Simulation summary

crystal & space group & case & method & calculated band gap [eV] & measured \\
\hline
Cu1 Rb5 Sb2 & #166 & in the K5CuSb2 lattice & CAM-B3LYP & 4.15 & - \\
Al1 Mg3 Rh4 & #123 & - & HSE06 hybrid DFT & 0.00 & - \\
Al1 Ga1 N3 Sc1 & #44 & - & B1WC & 2.83 & - \\
SrAuSb & P-6m2 & - & HISS & 0.00 & - \\
Ga2 In3 N8 Sc3 & #10 & +2.4% biaxial strain parallel to (010) & r²SCAN+D3(BJ)+SOC & 1.47 & - \\
Sc2PN & P4/mmm & - & DFT (PBEsol) & 0.00 & - \\
wurtzite Si0.5Ge0.5 & - & under +1.2% shear between [11-20] and [0001] & RS-DDH & 0.86 & Si0.5Ge0.5 (alloy, amorphous): optical gap 1.43 eV (film, hydrogenated a-Si,Ge:H, about 50 at.% Ge, magnetron sputtered, Tauc plot) \\
As1 Cs2 F6 Rb1 & #225 & - & GLLB-SC & 7.24 & - \\
C38-type MnAlGe & - & ε_biax = +2% in the (110) plane, all other strains zero & r2SCAN meta-GGA & 0.00 & unstrained MnAlGe (P4/nmm): band gap 0 eV (metallic, no gap) \\
Cu2 S3 Si1 & #36 & -2% strain applied along the [100] axis & SG4 & 1.18 & unstrained Cu2 S3 Si1 (phase not stated): band gap 2.56 eV \\
Ga4SeSTe4 & P1 & - & DD-RSH-CAM & 2.31 & - \\
AgGaSiSe4 & I-4 & - & HISS & 3.19 & AgGaSiSe4 (orthorhombic): band gap 2.42 eV (100 K) \\